Computed values

When Sc4AsSe4 in C2/m (on the lattice of Sc4AsTe4) is calculated with DFT (PBEsol), the elastic-constant Debye temperature TD is 294.7 K.

We ran DFT (r2SCAN) on Cs2SrClI3 in Immm (on the lattice of Cs2CaClI3) and found that its elastic-constant Debye temperature TD is 107.6 K.

We ran DFT (r2SCAN) on monoclinic Ge1 Ir1 in C2/m, no. 12 and found that its elastic-constant Debye temperature TD is 343.1 K. As measured, Ge1 Ir1 (orthorhombic MnP-type, Pnma) has a Debye temperature of 158 K (ceramic, calorimetric, low-temperature specific heat fit below 6 K).

When orthorhombic Cu2 Ir1 Mo2 Pt3 in Pmm2, no. 25 is calculated with DFT (r2SCAN), the elastic-constant Debye temperature TD is 313.2 K.

When cubic Ge1 Ru3 in Pm3̄m, no. 221 is calculated with DFT (r2SCAN), the elastic-constant Debye temperature TD is 156.3 K.

When monoclinic C4 Mo1 W2 Zr1 in P2/m, no. 10 is calculated with DFT (r2SCAN), the elastic-constant Debye temperature TD is 615.2 K.

When tetragonal Ir1 Pd1 in I4₁/amd, no. 141 (lattice parameters set to IrNi values) is calculated with DFT (PBEsol), the elastic-constant Debye temperature TD is 488.9 K.

We ran MACE-MPA-0 (machine-learned potential) on hexagonal O1 Sr1 in P6₃/mmc, no. 194 and found that its elastic-constant Debye temperature TD is 321.0 K. In the lab, O1 Sr1 (rock salt, Fm-3m) shows a Debye temperature of 437.8 K (298 K, from elastic constants, Hill average of single-crystal elastic constants, ultrasonic pulse).